[hybrid DFT (HSE06)] ordered Cd0.25Zn0.75O (space group No. 160), biaxially strained by -0.8% in the (11-20) plane: calculated energy gap = 1.67 eV [lab value: Cd0.25Zn0.75O (alloy, P63mc): band gap = 2.46 eV (film, near-band-edge luminescence)]